Simulation summary

KLiZn3O4 [Cm], +1% biaxial strain in the (001) plane by HSE06 → calculated smallest direct gap 3.326 eV
AsBaFHg [P4/nmm, No. 129], at 4.5 GPa by PET-MAD-S 1.6 (machine-learned potential) → mean atomic volume 21.5 Å³ per atom
Ag6Si2O7 [P2/c] by r²SCAN → mean atomic volume 13.4 Å³ per atom [experiment: volume 13.57 Å³/atom (diffraction)]
C2H8N4O3 [P21/c], at 1.5 GPa by r2SCAN+D4 → harmonic average of the effective mass of holes over crystal directions 3.297 mₑ
Ag<sub>3</sub>Co<sub>2</sub>Ru<sub>3</sub> [Amm2, No. 38] by HSE06 → total magnetic moment per atom 1.16 μB/atom
C3ClBrTe3 [P21/c], at 4 GPa by HSE06+D3 → unit cell dimension a 3.922 Å, cell parameter along the b axis 12.42 Å, unit cell dimension c 14.81 Å, crystal density 4.990 g/cm^3, average distance from each atom to its closest neighbor 1.793 Å, Cl-site bond distance averaged over the first neighbor shell 1.683 Å
AuTi<sub>2</sub>Zr<sub>2</sub> [Cmmm, No. 65] by r²SCAN → θ<sub>D</sub> from elastic constants 289.8 K
BrCs<sub>2</sub>F<sub>6</sub>Fe [I4/mmm, No. 139], magnetic moments reversed on every other (110) plane by LDA+U → maximum local spin moment 4.200 Bohr magnetons, energy difference E − E(FM start) -0.42 meV per Fe atom
Co<sub>3</sub>Ge<sub>3</sub>PdSi [Cm, No. 8], -2.4% (100) biaxial strain by HSE06 → density of states within about 0.2 eV of the Fermi energy 0.259 states/eV per atom, strain energy 11.39 meV per atom, average in-plane stress (tensile positive) -5.899 GPa
V3Cr3Ge2 [R32] by MS-B86bl → calculated electronic band gap 0.00 eV
La<sub>2</sub>Ni<sub>2</sub>O<sub>7</sub> [Fd-3m, No. 227] by LDA+U → mean atomic volume 11.5 Å³ per atom
Co<sub>4</sub>NbRu [F-43m, No. 216], +1.5% (111) biaxial strain by MACE-MPA-0 (machine-learned potential) → strain energy 6.044 meV per atom, average in-plane stress (tensile positive) 5.033 GPa